First-principles data

crystal	symmetry	system	lab value	method	remark	result
Hg₂SSe	Pmm2	lattice parameters set to Pb₂SSe values	-	PBEsol	-	avg. NN distance rNN 2.529 Å; mean distance d_avg of the 6 nearest atoms from the Hg site 3.071 Å
Pb₄Se₃Te	P4mm	-	-	rev-vdW-DF2	-	formation energy -0.51 eV per atom
Hg₄Te₃Se	P4̄3m	under uniaxial strain of +0.8% in the [110] direction	-	LDA	-	average volume per atom 32.3 Å^3/atom
tetragonal PbTiO₃	-	+1% equibiaxial strain in (001)	unstrained PbTiO3 (tetragonal perovskite type, P4mm): a = 3.896, c = 4.136 Å	PBEsol	doubtful	c 4.092 Å; perpendicular strain ε⊥ along the (001) normal -2.346 %
In₂Ga₂S₃Te	-	two-dimensional (2D) nanosheet	-	PBE	-	theoretical min. direct gap 1.131 eV
4H-SiC	-	under 6 GPa	SiC (4H, P63mc) at ambient pressure: electronic permittivity 6.78 (along c)	PBEsol	-	lowest q = 0 optical phonon frequency ν_opt (minus sign if imaginary) 188.2 cm⁻¹; orientationally averaged electronic relative permittivity εr,∞ 7.118
Cu₃PBi	Pmm2	-	-	PBE+D3(BJ)	-	formation energy 0.17 eV per atom
TiBiFe2O6	R3	+2.4% uniaxial strain along [1-100]	-	PBEsol	not the ground state	average volume per atom 11.5 Å^3/atom
VSi₂C₂Sn	P3m1	-	-	PBEsol	-	theoretical density 4.720 g/cm^3; avg. NN distance rNN 2.063 Å; length of lattice vector a 3.234 Å; c 19.40 Å; mean distance d_avg of the 4 nearest atoms from the V site 2.504 Å
HfZrCrN₃	P3m1	under uniaxial strain of -0.75% in the [11̄00] direction	-	r²SCAN	-	density of states within about 0.4 eV of the Fermi energy 0.267 states/eV per atom; maximum atom-resolved spin moment 2.340 μ_B
GeSi2N4	Pm	at 5 GPa	-	PBE	without LO-TO splitting	highest Γ-point phonon frequency 1026 cm⁻¹
Pt₄VSi₃	Pm	-	-	PBEsol	-	theoretical density 12.80 g/cm^3; avg. NN distance rNN 2.422 Å; length of lattice vector a 5.233 Å; lattice constant b 4.112 Å; c 5.552 Å; lattice angle β of the conventional cell 96.12 degrees
NbWSe₄	P3̄m1	-1.6% equibiaxial strain in (0001)	-	rev-vdW-DF2	-	density of states within about 0.4 eV of the Fermi energy 0.429 states/eV per atom; strain energy 7.364 meV/atom; average of the two in-plane principal stresses (tension taken as positive) -3.431 GPa
Ga₂TeSe	P6₃mc	-	GaTe0.5Se0.5 (alloy, monoclinic, C2/m): band gap 1.8 eV (nanostructure, photoluminescence)	GW (G₀W₀@PBE)	-	theoretical min. direct gap 1.113 eV
Cd₂HgZnS₄	P3m1	P3m1-ordered, unlike-pair fraction 20%	-	PBE0@PBE	-	theoretical energy gap 2.31 eV
SnSiO₄	C2	-	-	PBEsol	-	mean distance d_avg of the 4 nearest atoms from the Sn site 1.940 Å